Within PBE, MgZnSe2 (space group P3m1) is found to have an elastic constant C13 of 31.96 GPa, an elastic constant C33 of 88.66 GPa and an elastic constant C44 of 16.39 GPa.
Si6CN7 (space group P1) (middle pair) was studied in PW91 (remark: doubtful: it includes the strain energy of another functional's geometry), where its interaction energy of the pair (negative for attraction) equals -0.131 eV.
Fe3Ge (space group Pm-3m) was studied in PBE, where its lattice constant a equals 3.637 Å. Experiment gives Fe3Ge (Pm-3m) a = 3.66 Å (cubic L1_2 (ε1)).
shandite-type Ni3Sn2S2 (space group R-3m) was studied in revTPSS (remark: doubtful), where its density of states within about 0.4 eV of the Fermi level equals 0.460 states/eV per atom.
Bi substituting for Sb in Hf6NiSb2 (space group P-62m) (16.7% Bi) was studied in PBEsol, where its lattice constant a equals 7.642 Å, its lattice constant c equals 3.576 Å, its mean distance from the doped site to its 9 nearest neighbours equals 2.985 Å and its change in volume per atom equals 0.608 %.
Within LDA, CsCl-type CoFe is found to have a net magnetic moment of 2.22 μB/atom. Experimentally, it has a saturation moment per atom of 2.5 μB (0 K).
ordered In0.5Ga0.25Al0.25As (space group Pmm2) was studied in PET-OMat-S (machine-learned potential), where its bulk modulus equals 54 GPa.
Within PBE, Zr2CN (space group P4/mmm) is found to have a volume of 12.6 Å³/atom.
InGa5P3As3 (space group Cm) was studied in revPBE, where its mean electron effective mass equals 0.10 m_e.
A 2D sheet of α-SnO (3 layers) was studied in r²SCAN+rVV10, where its electron affinity equals 3.86 eV. Measurements on SnO (P4/nmm) find an electron affinity of 3.8 eV (printed film about 4 nm thick, UPS).
Al6AgAu (space group P4/mmm) was studied in PBEsol, where its density of states within about 0.4 eV of the Fermi level equals 0.408 states/eV per atom.
A 2D sheet of orthorhombic GeS (space group Pnma) (3 layers) was studied in PBE0@PBE, where its calculated band gap equals 2.60 eV. When GeS (Pnma) is measured, the band gap is 1.6 eV (nanostructure, 60 layers, absorption edge).
AuCuSn2 (space group P-3m1) was studied in PBEsol, where its density of states within about 0.2 eV of the Fermi level equals 0.321 states/eV per atom, its mean Fermi velocity equals 11.35 10⁵ m/s, its shear modulus (Hill average) equals 32.03 GPa, its Young's modulus (Hill average) equals 86.18 GPa, its elastic constant C11 equals 123.0 GPa and its elastic constant C12 equals 82.91 GPa.
A (0001) slab of corundum-type Ti2O3 (space group R-3c) (6.9 Å film) was studied in PBEsol, where its work function equals 3.15 eV. In experiments on Ti2O3 (R-3c), the work function is 3.9 eV (single crystal, (10-12) face, UHV cleaved).
Within r²SCAN, TaMoS2Se2 (space group R3m) is found to have a density of states within about 0.4 eV of the Fermi level of 0.332 states/eV per atom.
Within PBEsol, Sn3HfO8 (space group Pmmm) is found to have a volume of 12.2 Å³/atom.
Within HSE06, YSc3Al2N6 (space group P3m1) is found to have a calculated widest gap near the Fermi level of 1.239 eV and a calculated gap between filled and empty levels of 1.239 eV.
Within PBE, a slab cut parallel to the (111) plane of AuGa2 (about 7 Å thick, with Ge for the outermost Ga) is found to have a calculated band gap of 0.00 eV.
Within PET-OMAD-S+D3(BJ) (machine-learned potential), a 2D sheet of 4H-SnS2 (space group P6_3mc) (5 layers) is found to have a cleavage energy of 0.53 J/m2.
Within LDA, a N_O center (next to 2 Al and 2 In) in InAlO3 (space group R32) (1 in 24) is found to have a net spin moment of the cell of 1 μB and a largest spin moment on one atom of 0.739 μB.
A neutral S_i center in ordered MnS0.5Se0.5 (space group R-3m) (28-atom cell, from the pure elements) was studied in PBEsol, where its formation energy equals 1.17 eV.
Within SevenNet-l3i5 (machine-learned potential), HfCoNiSi2 (space group I-4m2) is found to have a lowest optical phonon at the zone centre (negative if imaginary) of 106.1 cm⁻¹.
A (11-20) slab of CuPt-ordered Ga0.5Al0.5As (4.1 Å film) was studied in PBE, where its mean distance to the nearest neighbour equals 2.426 Å, its distance between the film's outermost nuclei equals 2.529 Å and its shortest distance between two atoms equals 2.420 Å.
Within PBE, Na2LiBi3S6 (space group C2/m) is found to have a formation energy of -0.75 eV/atom.
A (1 1 0) slab of Ti2PtAu (space group P4/mmm) (4.0 Å film) was studied in WC, where its work function equals 3.76 eV.
A (0 0 1) slab of WMoC (space group P2_1/c) (9.1 Å film) was studied in PBEsol, where its mean distance to the nearest neighbour equals 2.068 Å, its distance between the film's outermost nuclei equals 7.653 Å and its shortest distance between two atoms equals 2.021 Å.
Sb substituting for Ge in SiGeO4 (space group Cmmm) (1 in 4) was studied in PBE (remark: doubtful), where its substitution energy equals 3.22 eV.
A (0 1 0) slab of CaZrS3 (space group Pnma) (7.4 Å film) was studied in HSE06@PBE, where its ionization energy equals 5.95 eV.
A (1 0 0) slab of TaTe4 (space group P4/mcc) (13.2 Å film) was studied in PBEsol (remark: doubtful: it includes the strain energy of another functional's geometry), where its surface energy equals 0.18 J/m2.
Within PBE, B8As4BiSb3 (space group I-4m2) is found to have a hole mass (harmonic mean over directions) of 0.212 m_e and an energy of mixing from B2AsSb and B2AsBi in the P-4m2 structure of 3.081 meV/atom.
A neutral V_As center (site 1 of 3) in ordered In0.5Ga0.5P0.25As0.75 (space group Pmm2) (32-atom cell) was studied in PBE, where its calculated gap between filled and empty levels equals 0.000 eV.
Within PBE, a sheet of Sb3AsN4 is found to have an energy of mixing from AsN and SbN as such sheets of 6.929 meV/atom.